DFT results

compound; space group; case; theory; remark; result; measured
CaB2GeO6; R-3, No. 148; -; GGA-PBEsol; -; "lowest optical phonon at the zone centre (negative if imaginary) 182.3 cm⁻¹; mean electronic relative permittivity 3.342; long-wavelength refractive index (mean over directions) 1.828; birefringence (extraordinary less ordinary index) -0.139"; -
CSe2; Pnma, No. 62; -; B3LYP; -; calculated smallest direct gap 3.327 eV; -
Fe2NiSn3; Cmmm; -; GGA-PBEsol; -; lowest optical phonon at the zone centre (negative if imaginary) 86.48 cm⁻¹; -
C6H10O3; P3_2, No. 145; -; SCAN+rVV10; -; volume 8.0 Å³ per atom; volume = 8.81 Å³/atom (180 K, diffraction)
SrAl2HfO6 (strontium aluminum hafnium oxide); R32, No. 155; -; r²SCAN; doubtful; hole mass (harmonic mean over directions) 1.753 m_e; -
intermetallic SrFeAl2; P2_1/m, No. 11; -; GGA-PBEsol; -; "density of states within about 0.4 eV of the Fermi level 1.015 states/eV per atom; shear modulus (Hill average) 29.62 GPa; Young's modulus (Hill average) 74.14 GPa; largest spin moment on one atom 1.430 μB; Poisson's ratio (Hill average) 0.252; longitudinal speed of sound in a polycrystal 4.739 km/s"; -
YPdGeSi; Cmcm, No. 63; +1% isotropic strain within the (010) plane; r²SCAN; -; "longest distance from Si to its first shell of neighbours 2.427 Å; strain normal to the (010) plane -1.181 %"; -
C24H12Cl4N4O2S8; P-1; at 1 GPa; r²SCAN+D3(BJ); -; lowest optical phonon at the zone centre (negative if imaginary) 43.10 cm⁻¹; -
intermetallic CaNi4In2Sn; R-3m, No. 166; -; GGA-PBEsol; -; formation energy -0.15 eV per atom; -
intermetallic MgZnLa2In2; Immm, No. 71; -; HSE; -; elastic Debye temperature 245.7 K; -
intermetallic SrPd2In; Pmmn, No. 59; -; WC; doubtful: it includes the strain energy of another functional's geometry; formation energy -0.64 eV per atom; -
intermetallic SrCa3Ag4; P3m1, No. 156; -; BLYP; doubtful: it includes the strain energy of another functional's geometry; formation energy -0.30 eV per atom; -
ZrSe3 (zirconium selenide); P2_1/m, No. 11; -; HSE06+D3; -; volume 24.2 Å³ per atom; volume = 23.89 Å³/atom (diffraction)
GaGeP; P3m1; -; OFR2; doubtful: it includes the strain energy of another functional's geometry; formation energy -0.28 eV per atom; -
C10H4Sb2S2; P21/c; -; r²SCAN+D3(BJ); -; mean distance from the Sb site to its 2 nearest neighbours 2.090 Å; -
intermetallic FePt3Pd8; P2/m, No. 10; using the FePt3Ni8 cell parameters; r²SCAN; -; calculated band gap 0.00 eV; -